* RuCu4 (R-3m): DFT (r2SCAN) density of states within about 0.2 eV of the Fermi level 0.653 states/eV per atom
* orthorhombic WP, uniaxial strain ∥ [100]: +2%, transverse dimensions constant: hybrid DFT (HSE06) density of states within about 0.2 eV of the Fermi level 0.296 states/eV per atom
* Ta4NbTiC3 (P3m1): HISS (remark: doubtful: the k-mesh, or the interpolation on it, may be too coarse) density of states within about 0.2 eV of the Fermi level 0.337 states/eV per atom
* Ru<sub>3</sub>Al<sub>5</sub> intermetallic (Cmm2, #35): DFT-LDA density of states within about 0.2 eV of the Fermi level 0.308 states/eV per atom
* Al2C (P63/mmc): DFT-LDA density of states within about 0.2 eV of the Fermi level 0.057 states/eV per atom
* MgHgS2 (I41/amd): WC density of states within about 0.2 eV of the Fermi level 0.152 states/eV per atom
* ordered Zr<sub>0.25</sub>Ti<sub>0.75</sub>Cu (P4mm, #99): WC density of states within about 0.2 eV of the Fermi level 0.640 states/eV per atom
* TiWPtAl3 (Amm2), -3% uniaxial strain along [010], other dimensions held: DFT (r2SCAN) density of states within about 0.2 eV of the Fermi level 0.261 states/eV per atom, energy relative to the unstrained cell 11.15 meV/atom, uniaxial stress, positive in tension -8.223 GPa
* titanium silicide (Ti<sub>3</sub>Si) (Pm-3n, #223), in the V<sub>3</sub>Si lattice: DFT (r2SCAN) density of states within about 0.2 eV of the Fermi level 1.107 states/eV per atom
* hafnium platinum sulfide (HfPtS<sub>2</sub>) (R-3m, #166): hybrid DFT (HSE06) density of states within about 0.2 eV of the Fermi level 0.366 states/eV per atom, mean Fermi velocity 3.459 10⁵ m/s
* TaOsRh<sub>2</sub> intermetallic (P4/mmm, #123): DFT (PBEsol) density of states within about 0.2 eV of the Fermi level 0.715 states/eV per atom, mean Fermi velocity 4.957 10⁵ m/s, Poisson's ratio (Hill average) 0.264, longitudinal speed of sound in a polycrystal 5.758 km/s, transverse speed of sound in a polycrystal 3.260 km/s, elastic Debye temperature 443.8 K
* MnTe2 (P-3m1), on the lattice of VTe2: rVV10+SOC density of states within about 0.2 eV of the Fermi level 0.690 states/eV per atom, largest spin moment on one atom 2.946 μB, largest orbital moment on one atom, in size 0.069 μB; vs observed: unstrained MnTe2 (pyrite, Pa-3): ordered moment = 5 μB (for Mn)
* lanthanum zinc silicide (LaZnSi) (P4/nmm, #129): DFT (r2SCAN) density of states within about 0.2 eV of the Fermi level 0.821 states/eV per atom, Drude plasma energy (mean over directions) 3.614 eV, Drude plasma energy (in the basal plane) 4.185 eV, Drude plasma energy (along c) 2.038 eV, resistivity times mean free path, ρλ (mean over directions) 16.12 10⁻¹⁶ Ω m², resistivity times mean free path, ρλ (in the basal plane) 12.91 10⁻¹⁶ Ω m²
* yttrium scandium gold germanide (YScAu<sub>2</sub>Ge<sub>2</sub>) (P3m1, #156), +1.6% equibiaxial strain in (0001): DFT (r2SCAN) (remark: doubtful: the average over energy may be far from the value at the Fermi level itself, and can even change the other way) density of states within about 0.2 eV of the Fermi level 0.253 states/eV per atom
* In<sub>2</sub>GaBSb<sub>2</sub>P<sub>2</sub> (Pmm2, #25): LAK density of states within about 0.2 eV of the Fermi level 0.129 states/eV per atom
* tantalum oxide (TaO<sub>2</sub>) (P-3m1, #164): rVV10 density of states within about 0.2 eV of the Fermi level 0.772 states/eV per atom, mean Fermi velocity 2.899 10⁵ m/s
* δ′-Ti<sub>2</sub>N, +2% equibiaxial strain in (001): DFT-LDA density of states within about 0.2 eV of the Fermi level 0.452 states/eV per atom, energy relative to the unstrained cell 14.82 meV/atom, mean in-plane stress, positive in tension 9.186 GPa
* Ag<sub>3</sub>AsSe<sub>4</sub> (P-43m, #215), -2.4% equibiaxial strain in (111): BLYP density of states within about 0.2 eV of the Fermi level 0.726 states/eV per atom, energy relative to the unstrained cell 5.043 meV/atom, mean in-plane stress, positive in tension -1.141 GPa
* chromium nitride (Cr<sub>4</sub>N) (Cmmm, #65): DFT-LDA density of states within about 0.2 eV of the Fermi level 1.117 states/eV per atom
* LaCu intermetallic (Cmcm, #63): DFT (r2SCAN) density of states within about 0.2 eV of the Fermi level 0.835 states/eV per atom, mean Fermi velocity 3.084 10⁵ m/s, Drude plasma energy (mean over directions) 3.336 eV, resistivity times mean free path, ρλ (mean over directions) 18.29 10⁻¹⁶ Ω m²
* NbPt<sub>2</sub> intermetallic (Immm, #71): DFT (PBEsol) density of states within about 0.2 eV of the Fermi level 0.531 states/eV per atom, mean Fermi velocity 6.272 10⁵ m/s, shear modulus (Hill average) 124.2 GPa, Young's modulus (Hill average) 324.0 GPa, Poisson's ratio (Hill average) 0.304, longitudinal speed of sound in a polycrystal 5.059 km/s
* ScMo5 (C2/m): WC density of states within about 0.2 eV of the Fermi level 0.698 states/eV per atom
* MoAl intermetallic (P4/nmm, #129): DFT-LDA density of states within about 0.2 eV of the Fermi level 0.501 states/eV per atom, mean Fermi velocity 4.488 10⁵ m/s
* Mo3Ir (Pm-3n): DFT (PBEsol) density of states within about 0.2 eV of the Fermi level 1.166 states/eV per atom, shear modulus (Hill average) 119.3 GPa, Young's modulus (Hill average) 316.8 GPa, elastic constant C11 546.0 GPa, elastic constant C12 187.9 GPa, elastic constant C44 90.37 GPa
* Zr<sub>4</sub>B<sub>2</sub>TeSe (P-6m2, #187): N12 density of states within about 0.2 eV of the Fermi level 0.512 states/eV per atom
* L10 FePt (P4/mmm, #123), at a pressure of 12 GPa: WC density of states within about 0.2 eV of the Fermi level 0.645 states/eV per atom, mean Fermi velocity 5.103 10⁵ m/s, spin polarisation near the Fermi level -31.46 %, largest spin moment on one atom 2.855 μB; vs observed: FePt (P4/mmm): ordered moment = 2.8 μB (for Fe, by neutron diffraction, on a bulk sample)
* Ti<sub>4</sub>W intermetallic (R-3m, #166): r2SCAN+SOC density of states within about 0.2 eV of the Fermi level 1.179 states/eV per atom
* VCr<sub>7</sub> intermetallic (I4/mmm, #139): PBEsol+SOC density of states within about 0.2 eV of the Fermi level 0.617 states/eV per atom
* WMo<sub>6</sub> intermetallic (R-3m, #166): hybrid DFT (HSE06) density of states within about 0.2 eV of the Fermi level 0.431 states/eV per atom
* calcium aluminum nitride (Ca<sub>3</sub>AlN<sub>3</sub>) (P4/mmm, #123): HSEsol density of states within about 0.2 eV of the Fermi level 0.133 states/eV per atom, shear modulus (Hill average) 39.22 GPa, Young's modulus (Hill average) 101.8 GPa, elastic constant C11 152.1 GPa, elastic constant C12 42.43 GPa, elastic constant C13 52.78 GPa
* ZnTi<sub>5</sub> intermetallic (P-6m2, #187), in the MgTi<sub>5</sub> lattice: HSEsol density of states within about 0.2 eV of the Fermi level 0.496 states/eV per atom
* Cu: MN12-L density of states within about 0.2 eV of the Fermi level 0.284 states/eV per atom, mean Fermi velocity 11.47 10⁵ m/s